Compound & Space group & Case & Method & Remark & Work function [eV] & experiment \\
\hline
CoCu2 & I4/mmm & (110) surface, 6.9 Å film & DFT-r2SCAN & - & 4.5 & - \\
beta-tin-type indium monoantimonide & I$\bar{4}$m2 & (100) surface, 17.9 Å slab & revPBE & - & 4.1 & InSb (zinc blende, F-43m): work function = 4.77 eV \\
palladium ditelluride & - & (10$\bar{1}$0) slab, thickness of about 10 Å, with substitution of the outermost Te by Se & DFT-PBE & - & 5.1 & - \\
molybdenum & - & (110) surface, 11.0 Å slab & optB88-vdW & - & 4.8 & work function = 4.95 eV ((110) face) \\
Zr4C3N & R-3m & (11-20) surface, 5.0 Å film & DFT-PBE & - & 3.3 & - \\
monoclinic Co$_{4}$SiGe$_{3}$ & Cm & (010) surface, 3.6 Å slab & DFT-PBE & - & 4.5 & - \\
tetragonal InGaSe$_{2}$ & P4/mmm & (110) surface, 11.3 Å slab & DFT-PBEsol & - & 4.4 & - \\
Ta3Mo2 & Fmmm & (010) surface, 6.9 Å film & r²SCAN+rVV10 & - & 4.9 & - \\
Nb$_{2}$CS$_{2}$ & - & point defect $\mathrm{Sb_{Nb}}$ in a sheet, substituted fraction x = 1/14 & DFT-PBE & doubtful & 5.4 & - \\
monoclinic Mo$_{2}$SeTe$_{3}$ & Pm & two-dimensional crystal, 1 monolayer & PBE+D3(BJ) & doubtful & 4.4 & - \\
LuRuB4 & Pbam & (010) surface, 5.7 Å film & DFT-PBE & - & 4.4 & - \\
metallic silver & - & (001) surface, 8.3 Å slab & DFT (LDA) & - & 4.6 & work function = 4.64 eV (fcc, single crystal, (001) face) \\
TiIrSi$_{2}$ & - & (100) slab, around 8 Å in thickness, indices relative to the ordered structure's axes & DFT-r2SCAN & - & 4.8 & - \\
orthorhombic CaZn$_{3}$Se$_{4}$ & Amm2 & (010) surface, 5.1 Å slab & DFT-PBE & - & 5.1 & - \\
NiAs-type chromium monoantimonide & P6$_{3}$/mmc & (11$\bar{2}$0) surface, 8.0 Å slab & DFT-PBE & - & 4.6 & - \\
AgMg$_{3}$ & - & (0001) slab, thickness of about 12 Å, with substitution of the outermost Ag by Zn & DFT-PBEsol & - & 3.9 & - \\
monoclinic IrPtSi$_{2}$ & P2$_{1}$/m & (010) surface, 7.2 Å slab & PW91 & - & 4.9 & - \\
CuAu-type LiBi & - & (110) surface, 9.4 Å slab & DFT-r2SCAN & - & 3.7 & - \\
rhombohedral VCoNiSi$_{3}$ & R3m & (11$\bar{2}$0) surface, 3.8 Å slab & PW91 & - & 4.5 & - \\
tetragonal Ir$_{3}$Rh & I4/mmm & (100) surface, 5.7 Å slab & DFT-PBEsol & - & 5.4 & - \\
monoclinic AgAl$_{3}$ & C2/m & (100) surface, 4.8 Å slab & PBE+D3(BJ) & - & 4.3 & - \\
trigonal AuCuSnBi & P3m1 & (11$\bar{2}$0) surface, 4.4 Å slab & DFT-PBEsol & doubtful & 4.4 & - \\
rhombohedral WSTe & R3m & two-dimensional crystal, 4-layer slab & r²SCAN+D3(BJ)-ATM & doubtful & 5.8 & - \\
trigonal ZrSiC$_{2}$ & P3m1 & (11$\bar{2}$0) surface, 8.3 Å slab & r²SCAN+SOC & - & 4.0 & - \\
orthorhombic AgAu$_{2}$ & Immm & (010) surface, 4.1 Å slab & WC & - & 5.1 & - \\
monoclinic Ti$_{2}$Nb$_{5}$ & C2/m & (110) surface, 9.0 Å slab & DFT-PBE & - & 4.2 & - \\
Si3C & R3m & (11-20) surface, 8.2 Å film & DFT-PBEsol & - & 4.7 & - \\
Ta & Im-3m & (110) surface, 18.6 Å film & WC & - & 4.8 & work function = 4.8 eV (bcc, (110) face) \\
tetragonal strontium pernitride & I4/mmm & (100) surface, 13.5 Å slab & DFT (LDA) & - & 1.8 & - \\
rhombohedral ZrNbC$_{2}$ & R$\bar{3}$m & (11$\bar{2}$0) surface, 6.5 Å slab & DFT-PBE & - & 3.5 & - \\
alpha-MoSi2 & I4/mmm & (110) surface, 4.6 Å film & DFT (LDA) & - & 4.7 & MoSi2 (I4/mmm): work function = 4.73 eV \\
monoclinic PtNi$_{6}$ & C2/m & (100) surface, 10.0 Å slab & DFT-PBE & - & 4.2 & - \\